Simulation summary

compound; symmetry; case; method; remark; result; experiment
Ca₂OPo; P4/nmm, No. 129; -; mBJ; -; hole effective mass (harmonic mean over directions) 0.765 m_e; -
rock salt RbF; -; +1% [001] uniaxial strain; DFT (PBEsol); doubtful; hole effective mass (harmonic mean over directions) 2.717 m_e; -
Mg2CdPbSeTe3; Pm; -; rSCAN; -; hole effective mass (harmonic mean over directions) 0.655 m_e; -
Zn3CdGa2N2O4; P1; +0.75% uniaxial strain along [100]; DFT (r2SCAN); -; "hole effective mass (harmonic mean over directions) 0.498 m_e; strain energy 0.442 meV atom⁻¹; uniaxial stress (tension positive) 1.595 GPa"; -
GaAlAs₂; P3m1, No. 156; in the unit cell of GaAlP₂; DFT (r2SCAN); -; hole effective mass (harmonic mean over directions) 0.273 m_e; -
BaKBiTe3; P21/m; -; DFT (PBEsol); -; hole effective mass (harmonic mean over directions) 0.951 m_e; -
Ag2POF5; Imm2; -; SOGGA; doubtful; hole effective mass (harmonic mean over directions) 7.408 m_e; -
chalcopyrite CdSiP₂; -; (001)-plane biaxial strain: -1.5%; TASK; -; hole effective mass (harmonic mean over directions) 0.342 m_e; unstrained CdSiP2 (chalcopyrite, I-42d): hole mass = 0.7 m_e
C₂₈H₂₄N₂O₄S₄; P1̄, No. 2; external pressure of 3 GPa; rVV10; doubtful: the cell isn't fully relaxed; hole effective mass (harmonic mean over directions) 5.773 m_e; -
Cu₄InGaAl₂S₈; Amm2, No. 38; -2% [100] uniaxial strain; DFT (PBEsol); -; "hole effective mass (harmonic mean over directions) 0.416 m_e; strain energy 2.387 meV atom⁻¹; uniaxial stress (tension positive) -1.952 GPa"; -
TiGeO₄; Cmmm, No. 65; -; DFT (r2SCAN); -; hole effective mass (harmonic mean over directions) 1.673 m_e; -
C₆N₆Se₃; P2₁/m, No. 11; -; BEEF-vdW; -; hole effective mass (harmonic mean over directions) 0.711 m_e; -
C₁₈H₁₀F₃NO₆S₄; P1̄, No. 2; external pressure of 3 GPa; optPBE-vdW; doubtful; hole effective mass (harmonic mean over directions) 2.524 m_e; -
Ba₃ZnSe₄; R3̄c, No. 167; -; SG4; -; hole effective mass (harmonic mean over directions) 0.498 m_e; -
C₃₄H₂₀F₄O₂; P1̄, No. 2; external pressure of 6 GPa; HISS; doubtful; hole effective mass (harmonic mean over directions) 1.197 m_e; -
SrCdS₂O₈; R3̄, No. 148; -; PBEsol+D3(BJ); doubtful; hole effective mass (harmonic mean over directions) 3.040 m_e; -
InGa₃N₄; R3m, No. 160; +3% shear deformation between [0001] and [11̄00]; DFT (PBEsol); -; "hole effective mass (harmonic mean over directions) 0.306 m_e; strain energy 2.509 meV atom⁻¹; shear component of the stress tensor 2.184 GPa"; -
WSe₂; P6̄m2, No. 187; -; GFN1-xTB (tight binding); doubtful: it relaxed to a cell whose proportions differ from the given one's by over 8%; hole effective mass (harmonic mean over directions) 0.916 m_e; WSe2 (1H monolayer, P63/mmc): hole mass = 0.42 m_e (monolayer, doped, scanning SET compressibility)
KBa₂BiO₅; Immm, No. 71; -; hybrid DFT (HSE06); doubtful; hole effective mass (harmonic mean over directions) 1.843 m_e; -
LaFCl₂; R3m, No. 160; ε = +1.5% along [11̄00], all other strain components zero; rev-vdW-DF2; -; "hole effective mass (harmonic mean over directions) 1.139 m_e; strain energy 1.723 meV atom⁻¹; uniaxial stress (tension positive) 1.526 GPa"; -
InGa₄P₂As₃; Imm2, No. 44; -2% [010] uniaxial strain; DFT (PBEsol); -; "hole effective mass (harmonic mean over directions) 0.296 m_e; strain energy 3.397 meV atom⁻¹; uniaxial stress (tension positive) -2.360 GPa"; -
AgPO₃; R3̄, No. 148; -; revTPSS; doubtful; hole effective mass (harmonic mean over directions) 1.510 m_e; -
Na₂ScCrO₄; P2/m, No. 10; -; HSE12s; -; "hole effective mass (harmonic mean over directions) 2.268 m_e; maximum site-projected spin moment 2.914 Bohr magnetons"; -
KAgMnCl6; P312; -; r2SCAN+rVV10; doubtful; hole effective mass (harmonic mean over directions) 3.338 m_e; -
Sr₆AsP₂At₃; C2/c, No. 15; -; optPBE-vdW; -; hole effective mass (harmonic mean over directions) 0.609 m_e; -
Cd3BeS2Te2; Pm; +1.5% biaxial strain in the (001) plane; DFT (r2SCAN); -; "hole effective mass (harmonic mean over directions) 0.300 m_e; strain energy 3.135 meV atom⁻¹; average of the two in-plane principal stresses (tension taken as positive) 1.362 GPa"; -
Au₂CuPO₄; P1, No. 1; in the unit cell of Au₂CuAsO₄; DFT (PBEsol); -; hole effective mass (harmonic mean over directions) 1.244 m_e; -
SrLaGaO₄; I4mm, No. 107; in the unit cell of SrLaAlO₄; TPSS; doubtful; hole effective mass (harmonic mean over directions) 0.849 m_e; -
MgZn3S3Te; P3m1; +6.75% shear strain between [0001] and [1-100]; DFT-LDA; -; hole effective mass (harmonic mean over directions) 0.290 m_e; -
C₄H₁₀Cl₂N₁₀Zn; C2/c, No. 15; external pressure of 12 GPa; DFT (r2SCAN); doubtful; hole effective mass (harmonic mean over directions) 3.022 m_e; -
La₂YAu₃O₆; C2/m, No. 12; -; BLYP; -; hole effective mass (harmonic mean over directions) 1.361 m_e; -
Ca2Al2Te5; P-3m1; -; MN15-L; -; hole effective mass (harmonic mean over directions) 0.515 m_e; -